Computed values

RPBE gives an indium-on-silicon substitution (InSi) (site 1 of 2) in BaSrSi4 (P-3m1, trigonal) (1-in-16 replacement) (remark: doubtful: it includes the strain energy of another functional's geometry) a ΔE_sub of 0.4 eV.

Measurements on LuTaO4 (P2/c) find a volume of 11.92 Å³/atom (diffraction). SevenNet-0 (machine-learned potential) predicts that lutetium tantalate (C2/m, monoclinic) has a cell volume per atom of 15 A^3/atom.

PET-OMAD-S (machine-learned potential) gives Sn substituting for Al (site 1 of 7) in Al7P2As5 (R3m) (1 in 21) a ΔE_sub of 1.1 eV.

DFT (PBE) gives the (001) surface of EuS (Fm-3m) (11.4 Å film) a maximum spin magnetic moment on a single atom of 7.074 μ_B.

DFT (PBEsol) gives the (010) face of GeSiO4 (Pc, monoclinic) (7.1 Å thin film) a γ_surf of 1.5 J m⁻².

DFT (PBEsol) gives SnPb3C2Ge2 (R3m, rhombohedral) a cell volume per atom of 23 A^3/atom.

DFT (PBEsol) predicts that the (10-10) face of wurtzite beryllia (P6_3mc, hexagonal) (4.7 Å thin film) has a VBM depth below vacuum of 7.0 eV.

As measured, Sn (I41/amd) has a mean surface energy of 0.685 J/m² (solid-vapour, at the melting point). PET-OMAD-S (machine-learned potential) predicts that the (110) face of white tin (tin) (10.5 Å thin film) has a γ_surf of 0.6 J m⁻².

PBEsol+D3 gives the (11-20) face of CdZn2SSe2 (P3m1, trigonal) (8.1 Å thin film) a VBM depth below vacuum of 5.8 eV.

DFT (PBEsol) gives BaCa2S3 (P-3m1, trigonal) an a-axis length of 4.151 Å and a c-axis lattice parameter of 10.23 Å.

GW (G0W0@PBE) predicts that KNaTaNbO6 (Pmmm, orthorhombic) has a computed band gap Eg of 2.9 eV.

DFT (PBEsol) predicts that C substituting for N (next to 1 Al and 3 Ga) in Ga3AlN3P (P3m1) (1 in 12) (remark: doubtful) has a density of states N(E) averaged over approximately EF ± 0.4 eV of 0.047 states/eV per atom.

vdW-DF-cx predicts that the (111) face of L12 Fe3Pt (Pm-3m, cubic) (8.6 Å thin film) (remark: doubtful: it includes the strain energy of another functional's geometry) has a γ_surf of 2.7 J m⁻².

PET-OMat-S (machine-learned potential) predicts that Zr2VN3 (P-3m1, trigonal) has a C44 of 161.3 GPa and a Poisson's ratio (Hill) of 0.275.

DFT (PBE) predicts that the (11-20) surface of Ga2NAs (P3m1) (5.4 Å film) has an E_vac − E_CBM of 4.6 eV.

DFT (PBEsol) predicts that a neutral Si vacancy (next to 4 Si) in SnSi3 (R-3m) (32-atom cell, Sn-rich) has a formation energy of 3.1 eV.

Experiment gives Pt (Fm-3m) a = 3.923 Å (face-centered cubic) and a density of 21.4 g/cm³ (fcc, 293 K). DFT (PBE) gives platinum an a-axis length of 3.968 Å, a density of 20.74 g/cm³, an average distance from each atom to its closest neighbor of 2.806 Å and an average distance from Pt to its 12 nearest neighbors of 2.806 Å.

DFT (PBE) predicts that a film, in (001) orientation, of scandium mononitride (ca. 11 Å thick, outermost scandium exchanged for indium) has an E_vac − E_CBM of 3.7 eV.

DFT (PBEsol) gives a tin-on-aluminum substitution (SnAl) in AlCu (R-3m, rhombohedral) (1-in-16 replacement) a ΔE_sub of 0.9 eV.

DFT-LDA predicts that a bromine-on-selenium substitution (BrSe) (site 6 of 7) in TiPt3SSe7 (Pm, monoclinic) (Br doping level: 14.3%) has a density of states N(E) averaged over approximately EF ± 0.4 eV of 0.356 states/eV per atom.

revPBE gives Ag (R-3m) a density of states N(E) averaged over approximately EF ± 0.2 eV of 0.271 states/eV per atom and an average Fermi velocity of 13.16 10⁵ m/s.

r²SCAN+rVV10 gives the (11-20) face of MoSi3C4 (P3m1, trigonal) (6.2 Å thin film) (remark: doubtful: it includes the strain energy of another functional's geometry) a γ_surf of 2.7 J m⁻².

PBE+D3 gives Cd5ZnP2BiAs (Amm2, orthorhombic) a density of states N(E) averaged over approximately EF ± 0.4 eV of 0.120 states/eV per atom.

optB88-vdW gives a 2D sheet of SrBiS2F (P4/nmm, tetragonal) (1-layer) a VBM depth below vacuum of 5.4 eV.

In experiments on bulk LiNbO3 (R3c), the band gap is 4.0 eV (approximate). HSE06@PBE gives the (11-20) surface of ferroelectric LiNbO3 (R3c) (5.1 Å film) a computed band gap Eg of 5.5 eV.

DFT (PBEsol) gives a scandium-on-strontium substitution (ScSr) in SrCdF4 (R-3m, rhombohedral) (1-in-4 replacement) a computed largest energy gap near the Fermi level of 3.742 eV and a computed energy of the lowest unoccupied state relative to the highest occupied state of 0.000 eV.

revPBE predicts that a nitrogen-on-carbon substitution (NC) (next to 4 Si) in TaSi2C2Sn (Imm2, orthorhombic) (N doping level: 10%) has a density of states N(E) averaged over approximately EF ± 0.4 eV of 0.292 states/eV per atom.

DFT-LDA predicts that a sheet of W2SSe3 (C2/m) (1 layer) has an orientationally averaged effective hole mass (harmonic average) of 0.442 m_e.

DFT (PBEsol) gives a neutral aluminum antisite on the titanium site (AlTi) in TiCu6Al (Pmm2, orthorhombic) (32 atoms per supercell) a density of states N(E) averaged over approximately EF ± 0.4 eV of 0.421 states/eV per atom.

DFT (r2SCAN) gives SnNbS4 (P3m1, trigonal) a density of states N(E) averaged over approximately EF ± 0.4 eV of 0.313 states/eV per atom.

As measured, AlAs (F-43m) has an ionisation energy of 6 eV. SCAN predicts that the (10-10) face of wurtzite aluminum arsenide (P6_3mc, hexagonal) (10.4 Å thin film) has a VBM depth below vacuum of 5.6 eV.

DFT (PBEsol) gives SnGeSeTe (R3m, rhombohedral) a compression modulus of 45 GPa.